ordered W0.125Mo0.875 [No. 10]
functional: MACE-MPA-0 (machine-learned potential)
remark: without LO-TO splitting
highest optical phonon frequency at Γ: 236 cm^-1

Al5As5In2P2 [No. 160]
functional: PET-MAD-S 1.6 (machine-learned potential)
remark: without LO-TO splitting
highest optical phonon frequency at Γ: 443 cm^-1

zinc-blende gallium antimonide, -0.75% (110) biaxial strain
functional: PET-OMat-S+D3(BJ) (machine-learned potential)
remark: without LO-TO splitting
highest optical phonon frequency at Γ: 227 cm^-1
experimental value: GaSb (F-43m): highest zone-centre phonon = 226 cm⁻¹ (by Raman scattering, on a bulk sample)

cadmium chloride [No. 166]
functional: rVV10
remark: without LO-TO splitting
highest optical phonon frequency at Γ: 222 cm^-1

Br4TlY [No. 65], under uniaxial strain of +2.25% in the [001] direction
functional: GGA-PBEsol
remark: without LO-TO splitting
highest optical phonon frequency at Γ: 195 cm^-1

ordered Hf0.5Ti0.5O2 [No. 8]
functional: GGA-PBEsol
remark: without LO-TO splitting
highest optical phonon frequency at Γ: 869 cm^-1

O10SiZr4 [No. 166]
functional: SevenNet-l3i5 (machine-learned potential)
remark: without LO-TO splitting
highest optical phonon frequency at Γ: 741 cm^-1

ordered Nb0.5Ta0.5 [No. 221]
functional: MACE-MPA-0 (machine-learned potential)
remark: without LO-TO splitting
highest optical phonon frequency at Γ: 182 cm^-1

GeSi3 [P-6m2], -0.75% biaxial strain in the (11-20) plane
functional: PET-OMAD-S (machine-learned potential)
remark: without LO-TO splitting
highest optical phonon frequency at Γ: 493 cm^-1
experimental value: Si0.75Ge0.25 (diamond-type random alloy, Fd-3m): highest zone-centre phonon = 502 cm⁻¹ (film, 300 K, Raman scattering)

half-Heusler MnNiSb [No. 216]
functional: LDA
remark: without LO-TO splitting
highest optical phonon frequency at Γ: 247 cm^-1

AgInTi2 [No. 99], under uniaxial strain of +2% in the [100] direction
functional: LDA
remark: without LO-TO splitting
highest optical phonon frequency at Γ: 274 cm^-1

IMg2MoN2 [No. 187]
functional: PET-MAD-S 1.6 (machine-learned potential)
remark: doubtful: it relaxed to a cell whose proportions differ from the given one's by over 8%; without LO-TO splitting
highest optical phonon frequency at Γ: 535 cm^-1

Ge3Hf3N8 [No. 174]
functional: PET-OMAD-S+D3(BJ) (machine-learned potential)
remark: without LO-TO splitting
highest optical phonon frequency at Γ: 879 cm^-1

anatase hafnium oxide
functional: GGA-PBEsol
remark: without LO-TO splitting
highest optical phonon frequency at Γ: 656 cm^-1
experimental value: HfO2 (P21/c): highest zone-centre phonon = 773 cm⁻¹ (Raman scattering)

BaZnF4 [Cmc21], +0.5% uniaxial strain along [100]
functional: r²SCAN
remark: without LO-TO splitting
highest optical phonon frequency at Γ: 488 cm^-1

ordered InP0.8As0.2 [No. 82]
functional: GGA-PBEsol
remark: without LO-TO splitting
highest optical phonon frequency at Γ: 333 cm^-1

strontium titanate [No. 160]
functional: GGA-PBEsol
remark: without LO-TO splitting
highest optical phonon frequency at Γ: 548 cm^-1
experimental value: SrTiO3 (cubic perovskite, Pm-3m): highest zone-centre phonon = 544 cm⁻¹ (single crystal, 300 K, infrared ellipsometry)

In3GaSe2S2 [P3m1]
functional: PBE+D3(BJ)
remark: without LO-TO splitting
highest optical phonon frequency at Γ: 283 cm^-1

α-cobalt [No. 194]
functional: EAM (force field)
remark: without LO-TO splitting
highest optical phonon frequency at Γ: 321 cm^-1

WSe2, sheet, +4% biaxial strain in its plane
functional: GFN1-xTB (tight binding)
remark: without LO-TO splitting
highest optical phonon frequency at Γ: 293 cm^-1

BrHgPSr [No. 25]
functional: GGA-PBE
remark: without LO-TO splitting
highest optical phonon frequency at Γ: 331 cm^-1

trigonal tellurium, at 1.5 GPa
functional: vdW-DF-C09
remark: without LO-TO splitting
highest optical phonon frequency at Γ: 125 cm^-1
experimental value: Te (hexagonal (trigonal) tellurium, P3121) at ambient pressure: highest zone-centre phonon = 141.1 cm⁻¹ (Raman)

AlO4ScZn [No. 160], +2% biaxial (0001) strain at constant perpendicular cell length
functional: rigid-ion Morse (force field)
remark: without LO-TO splitting
highest optical phonon frequency at Γ: 767 cm^-1

AgKNa2O2 [No. 107]
functional: MACE-MPA-0 (machine-learned potential)
remark: without LO-TO splitting
highest optical phonon frequency at Γ: 484 cm^-1

ordered Hg0.5Zn0.5Se [No. 156], cell parameters taken from HgZnS2
functional: PET-OMAD-S (machine-learned potential)
remark: without LO-TO splitting
highest optical phonon frequency at Γ: 266 cm^-1

Mn2O6SnZr [No. 146]
functional: MACE-MPA-0 (machine-learned potential)
remark: without LO-TO splitting
highest optical phonon frequency at Γ: 667 cm^-1

boron antimonide, freestanding sheet
functional: LDA
remark: without LO-TO splitting
highest optical phonon frequency at Γ: 731 cm^-1

ordered Sn0.5Ge0.5O2 [No. 65], strained +2.25% in shear between [010] and [001]
functional: SevenNet-0 (machine-learned potential)
remark: without LO-TO splitting
highest optical phonon frequency at Γ: 757 cm^-1

BaHf2O6Pb [No. 25]
functional: MACE-MPA-0 (machine-learned potential)
remark: without LO-TO splitting
highest optical phonon frequency at Γ: 710 cm^-1

AlN2Y [No. 156]
functional: PET-OMat-S+D3(BJ) (machine-learned potential)
remark: without LO-TO splitting
highest optical phonon frequency at Γ: 797 cm^-1

Al3GaN6Sc2 [No. 8]
functional: PET-OMAD-S+D3(BJ) (machine-learned potential)
remark: without LO-TO splitting
highest optical phonon frequency at Γ: 756 cm^-1

AlW [No. 187]
functional: PET-OMat-S (machine-learned potential)
remark: without LO-TO splitting
highest optical phonon frequency at Γ: 370 cm^-1